Simulation summary

Task: estimate the r²SCAN+rVV10 result for Cs<sub>2</sub>LiCoH<sub>6</sub> [P-3m1].
Answer: magnetic moment 0.00 μB per atom

Task: estimate the r2SCAN result for LuTa<sub>2</sub>N<sub>2</sub> [P-3m1].
Answer: calculated band gap 0.00 eV

Task: estimate the HSE06 result for Sr<sub>2</sub>Cu<sub>7</sub>O<sub>9</sub> [P4<sub>2</sub>/mmc].
Answer: formation energy -1.11 eV per atom

Task: estimate the r2SCAN result for LaBiTh2O4 [P4/mmm] (temperature: 300).
Answer: lattice thermal conductivity in its best direction at 300 K by the Boltzmann equation in r2SCAN 8.28 W/(m K), mean lattice thermal conductivity with one isotope of each element at 300 K by the Boltzmann equation in r2SCAN 6.58 W/(m K), share of the heat-carrying phonons' scattering that is by four-phonon collisions at 300 K by the Boltzmann equation in r2SCAN 7.9 %, free path beyond which half of the heat is carried at 300 K by the Boltzmann equation in r2SCAN 18.4 nm, lattice thermal conductivity along a at 300 K by the Boltzmann equation in r2SCAN 8.28 W/(m K) and lattice thermal conductivity along b at 300 K by the Boltzmann equation in r2SCAN 8.28 W/(m K)

Task: estimate the r2SCAN result for TaWRe2 [Fm-3m].
Answer: magnetic moment 0.00 μB per atom

Task: estimate the r²SCAN, from the Fermi surface result for Re<sub>2</sub>BeB<sub>2</sub> [P4/mbm].
Answer: mean plasma frequency 3.25 eV

Task: estimate the r2SCAN result for orthorhombic HoCo₂CuB₂ [Cmmm, orthorhombic].
Answer: volume 11.0 Å³ per atom

Q: What does HSE06 give for bismuth oxysulfide [Pnnm]?
A: The calculated least direct gap is 2.09 eV and the density is 8.95 g/cm³.

Q: What does HSE06 give for α-V2O5 [Pmmn]?
A: The calculated band gap is 3.25 eV.
As measured, it has a band gap of 2.2 eV.

Q: What does PBEsol give for Zr<sub>3</sub>Cu<sub>2</sub>AlN [Fd-3m]?
A: The magnetic moment is 0.00 μB per atom.

Task: estimate the Boltzmann equation in PET-MAD, on a structure that the potential relaxed and DFT didn't result for Ag<sub>2</sub>CdSnSe<sub>4</sub> [I-4] (temperature: 300).
Answer: mean lattice thermal conductivity at 300 K by the Boltzmann equation in a learned potential 0.42 W/(m K), lattice thermal conductivity in its best direction at 300 K by the Boltzmann equation in a learned potential 0.43 W/(m K), lattice thermal conductivity in its worst direction at 300 K by the Boltzmann equation in a learned potential 0.40 W/(m K), ratio of the best direction's lattice thermal conductivity to the worst's at 300 K by the Boltzmann equation in a learned potential 1.08, mean lattice thermal conductivity with one isotope of each element at 300 K by the Boltzmann equation in a learned potential 0.42 W/(m K) and mean width of the phonons, as a share of their frequency, at 300 K by the Boltzmann equation in a learned potential 7.95 %

Task: estimate the r2SCAN result for a (010)-oriented BaSr<sub>2</sub>Ge<sub>3</sub>O<sub>9</sub> surface [P-1].
Answer: surface energy 0.41 J/m²

Task: estimate the r²SCAN, of the electrons alone, at long wavelengths result for BSO<sub>4</sub>F [R3].
Answer: birefringence 0.094 and refractive index 1.480

Task: estimate the HSE06 result for ZnWN<sub>2</sub> [P-6m2] (no spin).
Answer: density 10.87 g/cm³

Q: What does a learned potential, Reuss's bound at 300 K, on a structure that the potential relaxed and DFT didn't give for phosphorus oxynitride [I4<sub>1</sub>/a]?
A: The Reuss bulk modulus at 300 K by a learned potential is 14.4 GPa.
Measurements on PON (alloy, I-42d) find a bulk modulus of 71 GPa (X-ray diffraction in a diamond anvil cell to 48 GPa).

Q: What does r2SCAN give for NaY<sub>3</sub>Se<sub>4</sub> [I4/mmm]?
A: The formation energy is -2.00 eV per atom.